DFT results

We ran HSEsol on Hf(Ta) in YTaO₄ (yttrium tantalate) (C2/m) (25% Hf doping) and found that its calculated largest energy gap near the Fermi level is 3.773 eV, its calculated HOMO-LUMO energy gap ΔEHL is 1.405 eV, its total spin magnetic moment of the cell is 1 μB and its largest local spin magnetic moment μ_spin is 0.491 μB. Measurements on undoped YTaO4 (phase not stated) find an optical gap of 5.1 eV (absorbance spectrum).

We ran HSE03 on a nanosheet of Bi1 S1 Sc1 Te2 and found that its calculated largest energy gap near the Fermi level is 1.255 eV and its calculated HOMO-LUMO energy gap ΔEHL is 1.255 eV.

We ran HSEsol on Br1 Cl7 Li2 Mn1 Na4 (Pmm2) (closely spaced dopants) and found that its calculated largest energy gap near the Fermi level is 5.006 eV, its calculated HOMO-LUMO energy gap ΔEHL is 5.006 eV, its total spin magnetic moment of the cell is 10 μB and its largest local spin magnetic moment μ_spin is 4.500 μB.

We ran HSE06@PBE on neutral V(O) (site 1 of 3) in Rb₂WO₄ (rubidium tungstate) (P1̄) (28-atom supercell) and found that its calculated largest energy gap near the Fermi level is 3.617 eV and its calculated HOMO-LUMO energy gap ΔEHL is 3.617 eV.

We ran LDA on neutral V(Li) (2-fold site) in Br1 H2 Li1 O1 (Cmcm) (40-atom supercell) (remark: doubtful: the moment doesn't fit the electron count, so bands are partly filled on this k-mesh) and found that its calculated largest energy gap near the Fermi level is 4.424 eV and its calculated HOMO-LUMO energy gap ΔEHL is 0.000 eV.

When I(Se) in a sheet of GaSe (gallium selenide) (1/18 substitution) is calculated with MS2, the calculated largest energy gap near the Fermi level is 2.146 eV and the calculated HOMO-LUMO energy gap ΔEHL is 0.000 eV.

When Al(Co) in CoGa₂O₄ (cobalt gallate) (I4₁/amd) (1/4 substitution) is calculated with PBE+U (remark: doubtful: the moment doesn't fit the electron count, so bands are partly filled on this k-mesh), the calculated largest energy gap near the Fermi level is 1.521 eV and the calculated HOMO-LUMO energy gap ΔEHL is 0.000 eV. In the lab, CoGa2O4 (Fd-3m) shows an optical gap of 3.55 eV (single crystal, melt-grown bulk, ellipsometry).

When neutral Cuᵢ in ZrS₂ (zirconium disulfide) (P3̄m1) (-4.5% biaxial strain in the (0001) plane, 27-atom supercell) is calculated with GFN1-xTB (tight binding), the calculated largest energy gap near the Fermi level is 0.660 eV and the calculated HOMO-LUMO energy gap ΔEHL is 0.000 eV. As measured, undoped ZrS2 (P-3m1) has a band gap of 1.78 eV (single crystal, optical absorption).

When ilmenite nickel titanate is calculated with GGA-PBE, the calculated largest energy gap near the Fermi level is 1.054 eV and the calculated HOMO-LUMO energy gap ΔEHL is 1.054 eV.

We ran GGA-PBEsol on O substituting for N (next to 1 Ga and 3 In) in GaInN2 (P3m1) (5.56% O) and found that its calculated largest energy gap near the Fermi level is 0.207 eV and its calculated HOMO-LUMO energy gap ΔEHL is 0.000 eV. Experimentally, In0.5Ga0.5N (alloy, wurtzite, P63mc) has a band gap of 1.75 eV (film, 295 K, optical absorption).

We ran LDA on neutral Se(Te) in Se1 Te1 W1 (P6̄m2) (24-atom supercell) and found that its calculated largest energy gap near the Fermi level is 0.773 eV and its calculated HOMO-LUMO energy gap ΔEHL is 0.773 eV.

When neutral V(Pb) (site 2 of 4) in Pb2 S1 Se1 (P2/m) (24-atom supercell) is calculated with GGA-PBE, the calculated largest energy gap near the Fermi level is 0.431 eV and the calculated HOMO-LUMO energy gap ΔEHL is 0.000 eV. In experiments on undoped PbS0.5Se0.5 (alloy, Fm-3m), the band gap is 0.33 eV (300 K).

When Sn substituting for Al in InAlS3 (R-3) (1 in 6) is calculated with r2SCAN0, the calculated largest energy gap near the Fermi level is 1.743 eV and the calculated HOMO-LUMO energy gap ΔEHL is 0.000 eV.

When neutral V(O) (next to 2 W) in WO₃ (tungsten trioxide) (P4/nmm) (32-atom supercell) is calculated with GGA-PBE, the calculated largest energy gap near the Fermi level is 0.914 eV and the calculated HOMO-LUMO energy gap ΔEHL is 0.000 eV. In the lab, undoped WO3 (P21/c) shows a band gap of 2.8 eV (approximate).

We ran r²SCAN on Na2 Nb1 O6 Ta1 (R3) and found that its calculated largest energy gap near the Fermi level is 4.778 eV and its calculated HOMO-LUMO energy gap ΔEHL is 4.778 eV.

We ran PBE0@PBE on Se(Cl) in LiCl (lithium chloride) (Immm) ((110)-oriented, in-plane biaxial strain of +1.6%, 1 of 16 sites doped) and found that its calculated largest energy gap near the Fermi level is 4.657 eV, its calculated HOMO-LUMO energy gap ΔEHL is 2.200 eV, its total spin magnetic moment of the cell is 1 μB and its largest local spin magnetic moment μ_spin is 0.330 μB. In the lab, undoped LiCl (rock salt, Fm-3m) shows a band gap of 9.4 eV (mostly low-temperature values).

When LaYNb2O8 (C2) is calculated with GGA-PBE, the calculated largest energy gap near the Fermi level is 3.617 eV and the calculated HOMO-LUMO energy gap ΔEHL is 3.617 eV.

We ran GGA-PBEsol on O(Cl) in CsCl-type potassium chloride (1/16 substitution) and found that its calculated largest energy gap near the Fermi level is 3.822 eV and its calculated HOMO-LUMO energy gap ΔEHL is 0.000 eV. In experiments on undoped KCl (phase not stated), the band gap is 8.69 eV (single crystal, 78 K, at zone centre, hydrogenic extrapolation of exciton lines, exciton series limit).

When C4 Si3 Sn1 (Amm2) is calculated with HSE, the calculated largest energy gap near the Fermi level is 1.642 eV and the calculated HOMO-LUMO energy gap ΔEHL is 1.642 eV.

We ran r²SCAN on Sn(P) in Ba1 Cd2 P2 (P3̄m1) (1/12 substitution) and found that its calculated largest energy gap near the Fermi level is 0.618 eV and its calculated HOMO-LUMO energy gap ΔEHL is 0.000 eV. Experiment gives undoped Ba1 Cd2 P2 (P-3m1) a band gap of 1.46 eV (powder, photoluminescence).

We ran r²SCAN on Cd(Zn) in cubic zinc sulfide (1/16 substitution) and found that its calculated largest energy gap near the Fermi level is 2.601 eV and its calculated HOMO-LUMO energy gap ΔEHL is 2.601 eV. When undoped ZnS (sphalerite, F-43m) is measured, the band gap is 3.54 eV (298 K).

We ran PBE+D3(BJ) on N(C) (site 1 of 5) in SiC (silicon carbide) (P3m1) (1/20 substitution) and found that its calculated largest energy gap near the Fermi level is 1.483 eV and its calculated HOMO-LUMO energy gap ΔEHL is 0.000 eV. Experimentally, undoped SiC (6H, P63mc) has a band gap of 3.0 eV (300 K).

We ran GGA-PBE on Cd(Al) in Al1 B1 N2 (Cm) (12.5% Cd doping) and found that its calculated largest energy gap near the Fermi level is 2.403 eV and its calculated HOMO-LUMO energy gap ΔEHL is 0.249 eV.

We ran HSEsol on Ge2 Sb1 Sc1 Te5 (P3m1) and found that its calculated largest energy gap near the Fermi level is 0.675 eV and its calculated HOMO-LUMO energy gap ΔEHL is 0.675 eV.